KNaC2 [Pnma] / HSE06 / ΔHf: 0.19 eV/atom
Hf4TiW [Amm2] / PET-MAD-S 1.6 (machine-learned potential) / ΔHf: 0.11 eV/atom
La2InGe [Amm2] / r2SCAN+SOC (remark: doubtful: it includes the strain energy of another functional's geometry) / ΔHf: -0.79 eV/atom
Hf4IrRh3As4 [P-43m] / LDA / ΔHf: -0.96 eV/atom
HfZr2TiSi4O16 [P-4m2] / LDA (remark: doubtful: it includes the strain energy of another functional's geometry) / ΔHf: -3.41 eV/atom
OsInO4 [P21/c] / MACE-MPA-0 (machine-learned potential) / ΔHf: -1.36 eV/atom
MnCo2Sn [P4/mmm] / BEEF-vdW (remark: doubtful: it includes the strain energy of another functional's geometry) / ΔHf: -0.02 eV/atom; vs observed: MnCo2Sn (Fm-3m): formation enthalpy -62.41 kJ/mol (powder, 298 K, high-temperature direct synthesis calorimetry)
Zr2GaN [R3m] / PBEsol / ΔHf: -1.26 eV/atom
Ca5Pd4Ag [P4/mmm] / PBEsol / ΔHf: -0.56 eV/atom
GdNi4In [F-43m] / PBEsol / ΔHf: -0.40 eV/atom
In5AsSb4 [Imm2] / r²SCAN / ΔHf: -0.26 eV/atom
Fe2SiGe7As3P5 [P1] / r2SCAN+rVV10 (remark: doubtful: it includes the strain energy of another functional's geometry) / ΔHf: -0.11 eV/atom
MgNiIn [Pnma] / PBEsol / ΔHf: -0.18 eV/atom
Cd4LaLi [Pmma] / PET-OMAD-S (machine-learned potential) / ΔHf: -0.20 eV/atom
YbAu3 [Pmmn] / PBEsol / ΔHf: -0.61 eV/atom
Pt7Zn2 [P-31m] / HSE06 / ΔHf: -0.37 eV/atom
SnPt3S4Se4 [Cm], sheet, 1 layer / optB88-vdW (remark: doubtful: it includes the strain energy of another functional's geometry) / ΔHf: -0.33 eV/atom
Nb2CuCS2 [P3m1] / r²SCAN (remark: doubtful: it includes the strain energy of another functional's geometry) / ΔHf: -0.88 eV/atom
HfCo2Al5 [I4/mmm] / PET-OMat-S (machine-learned potential) / ΔHf: -0.50 eV/atom
bismuthinite (Bi2S3) / rev-vdW-DF2 / ΔHf: -0.49 eV/atom; vs observed: formation enthalpy -149 kJ/mol (D5_8 type, 298 K)
Pt5Ni4 [I4/mmm] / PET-OMat-S (machine-learned potential) / ΔHf: -0.07 eV/atom
Sc5P4Se [I4/m] / PBEsol / ΔHf: -1.62 eV/atom
KRb4AuO2Te [P4/mmm] / r²SCAN / ΔHf: -1.18 eV/atom
AgTeSe4 [P2/c] / optPBE-vdW (remark: doubtful: it includes the strain energy of another functional's geometry) / ΔHf: 0.10 eV/atom
Co3Ga2Al2 [R-3m] / LDA (remark: doubtful: it includes the strain energy of another functional's geometry) / ΔHf: -0.48 eV/atom
VNi [P4/mmm] / HSE06 (remark: doubtful: it includes the strain energy of another functional's geometry) / ΔHf: -0.11 eV/atom
PdPt7Sn [Imm2] / r²SCAN / ΔHf: -0.18 eV/atom
LaSbP2 [Cm] / PBEsol / ΔHf: -0.77 eV/atom
Mg4PdPtH8 [Cmmm] / HSE06 (remark: doubtful: it includes the strain energy of another functional's geometry) / ΔHf: -0.29 eV/atom
Ag5Al4 [I4/mmm] / HSE06 (remark: doubtful: it includes the strain energy of another functional's geometry) / ΔHf: -0.01 eV/atom
KBiSSe [Cm] / r²SCAN (remark: doubtful: it includes the strain energy of another functional's geometry) / ΔHf: -0.92 eV/atom
CaVCrB6 [Imm2] / PBEsol / ΔHf: -0.55 eV/atom